Calculated properties

Formula  Space group  System  Method  Mean atomic volume [Å3/atom]  expt.
ordered Sn0.25Si0.75O2  P2/m  ordered P2/m structure  DFT-PBEsol  8.9  -
GaBi2ScO6  R-3  -1% (0001) biaxial strain  MACE-MPA-0 (machine-learned potential)  13.2  -
B8 beryllium selenide  -  -  DFT-PBEsol  14.5  -
ordered PbHf0.5Ti0.5O3  P4/mmm  -  DFT (LDA)  12.7  -
B33 NiZr  -  under 15 GPa pressure  PW91  15.4  NiZr (Cmcm) at ambient pressure: volume = 16.65 Å³/atom (diffraction)
InCuAg2  P3m1  -0.75% (0001) biaxial strain  DFT-PBEsol  16.8  -
orthorhombic barium metatitanate  -  -  AM05  12.9  volume = 12.87 Å³/atom (diffraction)
ordered ZnS0.5Se0.5  P3m1  -0.75% strain applied along the [11-20] axis  Stillinger-Weber (force field)  21.4  -